First-principles data

FeCoAs (P-62m), substitutional Ru on the Fe site (RuFe), substitution level 1/9 by AM05 -> density of states N(E) averaged over approximately E$_{F}$ ± 0.4 eV 0.869 states/eV per atom, near-E$_{F}$ spin polarization -55.21 %, net μ$_{spin}$ per cell 19.15 μ_B, maximum local spin moment 2.134 μ_B
RuCo$_{2}$Ni$_{3}$Cu$_{2}$ (C2/m) by r2SCAN -> density of states N(E) averaged over approximately E$_{F}$ ± 0.4 eV 0.822 states/eV per atom, near-E$_{F}$ spin polarization -47.08 %, maximum local spin moment 2.056 μ_B, mixing energy relative to RuNi$_{5}$Cu$_{2}$ and RuCo$_{5}$Cu$_{2}$ in the Immm structure 3.641 meV per atom
Sc$_{4}$As$_{2}$PS (Imma) by PBEsol -> density of states N(E) averaged over approximately E$_{F}$ ± 0.4 eV 0.255 states/eV per atom, Γ-point frequency of the computational cell's topmost phonon branch 308.4 cm^-1, mixing energy relative to Sc$_{4}$As$_{3}$S and Sc$_{4}$P$_{3}$S in the Cmmm structure 6.52 meV per atom
Cu2CdIn2Se5 (Cm), (010) surface, 8.3 Å film by HSE06 -> theoretical E$_{g}$ (direct) 1.423 eV
double perovskite Ca$_{2}$MgWO$_{6}$, (010) facet, 8.3 Å thin film by GAM -> conduction band minimum below the vacuum level 3.23 eV
LaAg$_{2}$Al$_{2}$ (Cmme), substitutional Au on the Ag site (AuAg) (4-fold site), substitution level 1/12 by PBEsol -> substitutional energy -0.91 eV
In5Ga2As2Sb5 (R3m), neutral Sb vacancy (site 1 of 5), 42-atom cell, from the pure elements by PBEsol (remark: doubtful: it relaxed to a cell whose proportions differ from the given one's by over 8%) -> formation energy 1.77 eV
Mg$_{3}$RhPt$_{2}$ (P-3m1), (10-10) facet, 11.4 Å thin film by r2SCAN -> WF 4.07 eV
Sc$_{2}$In$_{2}$GaN$_{5}$ (C2/m), (100) facet, 4.6 Å thin film by PBEsol -> WF 4.82 eV
Fr$_{2}$ThAt$_{6}$ (Fm-3m) by r2SCAN -> a-axis length 12.51 Å
LaCo$_{2}$Ga$_{5}$ (Immm), (100) facet, 9.9 Å thin film by r2SCAN -> WF 4.31 eV
Cs$_{2}$AgNbS$_{4}$ (Fddd), (010) facet, 7.0 Å thin film by r2SCAN+D3(BJ)+SOC (remark: doubtful: it includes the strain energy of another functional's geometry) -> surface energy 0.26 J m-2
MgCdS$_{2}$ (R3m), neutral S vacancy (VS) (next to 4 Mg), 32-atom supercell by HSE06 -> theoretical widest band gap in the vicinity of the Fermi level 1.594 eV, theoretical energy separation between the highest filled and lowest empty states 1.594 eV
Hf5Ta2C7 (P-1) by HSE06 -> density of states N(E) averaged over approximately E$_{F}$ ± 0.4 eV 0.159 states/eV per atom
Cd$_{2}$Hg$_{2}$ZnS$_{5}$ (F222), substitutional Ga on the Hg site (GaHg), substitution level 1/6 by HSE06 (remark: doubtful: it includes the strain energy of another functional's geometry) -> substitutional energy -0.20 eV
IrO2 (Pa-3), Ti substituting for Ir, 1 in 16 by HSE06 -> density of states N(E) averaged over approximately E$_{F}$ ± 0.4 eV 0.467 states/eV per atom
In$_{4}$Se$_{3}$S$_{2}$ (C2/m), substitutional Ge on the In site (GeIn) (next to 3 S and 3 Se), substitution level 1/12 by HSEsol -> density of states N(E) averaged over approximately E$_{F}$ ± 0.4 eV 0.180 states/eV per atom
hexagonal delafossite ScCuO$_{2}$, substitutional Hf on the Sc site (HfSc), substitution level 1/8 by PBEsol -> substitutional energy 1.83 eV
YbMnSb$_{2}$ (P4/nmm) by HSE06 -> maximum local spin moment 4.292 μ_B [experimental value: YbMnSb2 (orthorhombic Pnma): ordered moment = 3.17 μB (single crystal, for Mn, single-crystal neutron diffraction)]
BeZnS2 (Pna21), (100) surface, 6.2 Å film by LDA -> conduction band minimum below the vacuum level 3.42 eV
HgZn$_{3}$S$_{4}$ (P3m1), (11-20) facet, 3.9 Å thin film by r2SCAN+rVV10 -> conduction band minimum below the vacuum level 3.56 eV
V$_{3}$Sn (P4/mmm), substitutional In on the Sn site (In$_{Sn}$), substitution level 1/8 by r2SCAN+SOC (remark: doubtful: it includes the strain energy of another functional's geometry) -> substitutional energy 0.52 eV
C15 YbPt$_{2}$, substitutional Au on the Pt site (AuPt), substitution level 1/16 by r2SCAN -> substitutional energy 0.69 eV
ZrTi$_{3}$Mn$_{2}$ (P4/mmm) by r2SCAN -> density of states N(E) averaged over approximately E$_{F}$ ± 0.4 eV 1.093 states/eV per atom, Hill shear modulus 48.98 GPa, E$_{Hill}$ 131.6 GPa, C$_{11}$ 274.9 GPa, C$_{12}$ 87.82 GPa, C$_{13}$ 87.40 GPa